Computed values

[AM05] Li3Ti3Ir3SnSi2 (space group Imm2) (remark: doubtful): mean electron mass = 0.80 electron masses
[rVV10] stannous oxide (space group Pmn2₁), -1% biaxial strain in the (001) plane: volume = 19.6 Å³ per atom [measured: unstrained SnO (P4/nmm): volume 17.48 Å³/atom (diffraction)]